Computed values

K substituting for Sr (9-fold site) in Sr5Ag2Zn (space group Fmmm) (1 in 20) was studied in TM, where its electronic DOS in a window of about ±0.4 eV centered on the Fermi energy equals 0.782 states/eV per atom.
Within hybrid DFT (HSE06), a neutral Y monovacancy (VY) in YPt<sub>2</sub>Zn (space group P4/mmm) (cell size N<sub>atoms</sub> = 32) is found to have an electronic DOS in a window of about ±0.4 eV centered on the Fermi energy of 0.248 states/eV per atom.
Within DFT (r2SCAN), NiPdAuZn (space group Pmmm) is found to have a computed electronic band gap of 0.00 eV.
Nb at the Ta position (NbTa) in TaSi<sub>3</sub>C<sub>4</sub> (space group Amm2) (1 in every 4 substituted) was studied in r²SCAN+SOC (remark: doubtful: it includes the strain energy of another functional's geometry), where its ΔE<sub>sub</sub> equals 0.15 eV.
Within PET-MAD-S 1.6 (machine-learned potential), Pb<sub>3</sub>Sn<sub>2</sub>S<sub>3</sub>Se<sub>2</sub> (space group I4mm) is found to have a formation enthalpy of -0.58 eV/atom.
TaWSi<sub>4</sub> (space group C2/m) was studied in BLYP, where its electronic DOS in a window of about ±0.4 eV centered on the Fermi energy equals 0.251 states/eV per atom.
The (001) surface of Ca<sub>8</sub>PtIn<sub>2</sub> (space group C2/m) (thickness t = 13.5 Å) was studied in DFT (PBEsol), where its work function φ equals 3.02 eV.
Within DFT (r2SCAN), Eu<sub>2</sub>O<sub>2</sub>S (space group P-3m1) is found to have a volume of 17.6 A^3/atom.
Cr at the Se position (CrSe) (site 1 of 2) in 3R-GaSe (1 in every 14 substituted) was studied in HSE06+D3(BJ), where its computed largest E<sub>g</sub> near the Fermi energy equals 0.515 eV, its computed energy of the lowest unoccupied state relative to the highest occupied state equals 0.000 eV, its total spin moment per cell equals 4 μB and its largest atomic spin magnetic moment equals 3.992 μB. In the lab, undoped GaSe (R3m) shows a band gap of 2.1 eV (Photoluminescence).
A neutral H interstitial in Sr2SnS3Se (space group Ama2) (28-atom cell) was studied in LC-ωPBE (remark: doubtful: a hybrid seldom loses a moment, so this one has probably kept a false state from its start), where its computed largest E<sub>g</sub> near the Fermi energy equals 3.538 eV, its computed energy of the lowest unoccupied state relative to the highest occupied state equals 0.000 eV, its total spin moment per cell equals 0.000 μB and its largest atomic spin magnetic moment equals 0.000 μB.
Within DFT (r2SCAN), Y<sub>2</sub>Sc<sub>2</sub>Ge<sub>2</sub>N (space group I4/mmm) is found to have an a of 4.298 Å, a c of 15.13 Å, a mass per unit volume of 5.073 g cm⁻³, a mean NN distance of 2.488 Å and a shortest interatomic distance d<sub>min</sub> of 2.149 Å.
Within DFT (r2SCAN), Au at the W position (AuW) in orthorhombic WP<sub>2</sub> (8.33% Au-doped) is found to have an a of 3.185 Å, a b-axis lattice constant of 11.28 Å, a c of 5.022 Å, a doped-site bond distance d<sub>avg</sub>, averaged over the 7 nearest neighbours of 2.614 Å and a ΔV<sub>atom</sub>/V<sub>atom</sub> of 1.626 %.
Within DFT-LDA, MgRuGa<sub>2</sub> (space group P2<sub>1</sub>/c) (remark: doubtful: it includes the strain energy of another functional's geometry) is found to have a formation enthalpy of -0.34 eV/atom.
The (10-10) surface of V3Cr3Ge2 (space group R32) (3.8 Å film) was studied in hybrid DFT (HSE06), where its work function φ equals 4.26 eV.
P substituting for Se (site 2 of 2) in Zr3S3Se2Te (space group P3m1) (7.14% P) was studied in r²SCAN+D3(BJ), where its a equals 3.748 Å, its c equals 18.40 Å, its doped-site bond distance d<sub>avg</sub>, averaged over the 3 nearest neighbours equals 2.508 Å and its ΔV<sub>atom</sub>/V<sub>atom</sub> equals -0.190 %.
Y<sub>2</sub>Pd<sub>6</sub>PS<sub>7</sub> (space group Cm) (closely spaced impurity pair) was studied in DFT (r2SCAN), where its electronic DOS in a window of about ±0.4 eV centered on the Fermi energy equals 0.240 states/eV per atom.
Mn substituting for Cu in delafossite YCuO2 (space group R-3m) (1 in 7) was studied in DFT-LDA, where its total spin moment per cell equals 4.002 μB and its largest atomic spin magnetic moment equals 3.741 μB.
Mg at the Cd position (MgCd) in stannite-type Cu<sub>2</sub>CdGeTe<sub>4</sub> (1 in every 4 substituted) was studied in MACE-MPA-0 (machine-learned potential), where its ΔE<sub>sub</sub> equals -0.75 eV.
Zr<sub>5</sub>Al<sub>2</sub>Sn (space group Fmmm) was studied in DFT (r2SCAN), where its electronic DOS in a window of about ±0.4 eV centered on the Fermi energy equals 1.105 states/eV per atom.
A neutral Sn monovacancy (VSn) (site 2 of 2) in SnO<sub>2</sub> (space group Pnma) (48-site supercell, μ_O at the O-rich limit) was studied in MACE-MPA-0 (machine-learned potential), where its formation energy equals 4.20 eV.
The (10-10) surface of Pd<sub>7</sub>Cu<sub>4</sub>Ga (space group P-3m1) (thickness t = 3.7 Å) was studied in DFT (r2SCAN), where its mean NN distance equals 2.469 Å, its film thickness t from the outermost nuclear positions equals 2.420 Å and its shortest interatomic distance d<sub>min</sub> equals 2.414 Å.
Within hybrid DFT (HSE06), IrRh<sub>2</sub>Ni<sub>2</sub>Al<sub>5</sub> (space group R3m) is found to have an electronic DOS in a window of about ±0.2 eV centered on the Fermi energy of 0.327 states/eV per atom.
Within DFT (r2SCAN), Sb at the Cr position (Sb<sub>Cr</sub>) (site 2 of 2) in Cr<sub>2</sub>MoVO<sub>6</sub> (space group R3) (1 in every 8 substituted) is found to have an electronic DOS in a window of about ±0.4 eV centered on the Fermi energy of 0.207 states/eV per atom, an electron spin polarization in an energy window around E<sub>F</sub> of -97.95 %, a total spin moment per cell of 1 μB and a largest atomic spin magnetic moment of 2.580 μB.
Within DFT (PBEsol), the (001) surface of Ti<sub>6</sub>CrGa<sub>5</sub> (space group Immm) (thickness t = 12.0 Å) is found to have a γ<sub>surf</sub> of 1.72 J/m2.
Au at the Mg position (AuMg) in ordered Mg<sub>0.25</sub>Zn<sub>0.75</sub>S (space group I-42m) (1 in every 4 substituted) was studied in mBJ, where its largest atomic spin magnetic moment equals 0.289 μB.
Bi at the Nb position (BiNb) in D022 NbAl<sub>3</sub> (1 in every 9 substituted) was studied in DFT (r2SCAN), where its a equals 3.882 Å, its c equals 8.643 Å, its doped-site bond distance d<sub>avg</sub>, averaged over the 12 nearest neighbours equals 2.958 Å and its ΔV<sub>atom</sub>/V<sub>atom</sub> equals 3.271 %.
Within DFT (PBEsol), MgGa<sub>5</sub> (space group C2/m) is found to have an elastic Debye temperature θ<sub>D</sub> of 152.6 K.
The (110) surface of NiAu<sub>4</sub>Cu<sub>5</sub> (space group P4/mmm) (thickness t = 7.9 Å) was studied in DFT (r2SCAN), where its computed electronic band gap equals 0.00 eV.
Within r²SCAN+D3(BJ)-ATM, the (110) surface of Nb<sub>5</sub>Mo<sub>3</sub> (space group P4/mmm) (thickness t = 4.5 Å) is found to have an electronic DOS in a window of about ±0.2 eV centered on the Fermi energy of 1.332 states/eV per atom.
Within hybrid DFT (HSE06), a neutral Pt monovacancy (VPt) (next to 2 Si) in Y<sub>2</sub>Pt<sub>5</sub>Si<sub>2</sub> (space group P4/mmm) (cell size N<sub>atoms</sub> = 36) is found to have an electronic DOS in a window of about ±0.4 eV centered on the Fermi energy of 0.297 states/eV per atom.
A neutral Sb monovacancy (VSb) in SrPdSb (space group I4<sub>1</sub>md) (cell size N<sub>atoms</sub> = 30) was studied in hybrid DFT (HSE06), where its electronic DOS in a window of about ±0.4 eV centered on the Fermi energy equals 0.364 states/eV per atom.
The (110) surface of WCo2Al (space group P4/mmm) (5.7 Å film) was studied in WC, where its electronic DOS in a window of about ±0.2 eV centered on the Fermi energy equals 0.917 states/eV per atom.